Computed values

Crystal & Symmetry & System & Theory & Remark & Cell volume per atom [Å³/atom] & lab value \\
\hline
WS$_{3}$ & Pm$\bar{3}$m & - & r2SCAN meta-GGA & - & 25.3 & - \\
GaAl3N4 & P-4m2 & at 15 GPa & PBEsol+D3 & - & 10.1 & - \\
MoFeCuMg & P4mm & - & PET-OMat-S (machine-learned potential) & - & 14.4 & - \\
La2ScAlO6 & C2/m & -1.5% biaxial strain in the (100) plane & DFT-LDA & - & 11.4 & - \\
rhombohedral BiAlO$_{3}$ & R3c & +2% biaxial strain in the (0001) plane & MACE-MPA-0 (machine-learned potential) & - & 12.0 & - \\
MnTe & Fm$\bar{3}$m & +1.5% biaxial strain in the (111) plane & DFT (PBE) & not the ground state & 25.4 & unstrained MnTe (P63/mmc): volume 25.25 Å³/atom (diffraction) \\
CoFePt$_{2}$Ni$_{4}$ & Pmmm & -1.6% biaxial strain in the (001) plane & DFT-LDA & - & 11.3 & - \\
NbW$_{3}$ & Cmmm & - & SevenNet-l3i5 (machine-learned potential) & - & 16.7 & - \\
MgSn$_{2}$O$_{5}$ & Cmcm & - & SevenNet-l3i5 (machine-learned potential) & - & 13.5 & - \\
sudburyite (PdSb) & - & - & revTPSS & - & 20.1 & volume 20.10 Å³/atom (diffraction) \\
ordered In$_{0.5}$Al$_{0.5}$P & P3m1 & - & DFT (PBE) & - & 23.5 & - \\
Ba$_{3}$AsPO$_{8}$ & R3m & +1.5% uniaxial strain along [0001] & r2SCAN meta-GGA & - & 15.4 & - \\
ordered HgSe$_{0.5}$Te$_{0.5}$ & P4/mmm & - & MACE-MPA-0 (machine-learned potential) & - & 27.1 & - \\
NaBiO$_{2}$ & R$\bar{3}$m & +1.5% biaxial strain in the (10-10) plane & SevenNet-0+D3(BJ) (machine-learned potential) & - & 15.2 & unstrained NaBiO2 (C2/c): volume 15.60 Å³/atom (diffraction) \\
emplectite CuBiS$_{2}$ & - & -1.5% uniaxial strain along [100] & DFT (PBE) & - & 22.4 & unstrained CuBiS2 (Pnma): volume 21.81 Å³/atom (diffraction) \\
ordered NiGe$_{0.5}$Si$_{0.5}$ & Pmm2 & - & DFT (PBE) & - & 12.6 & - \\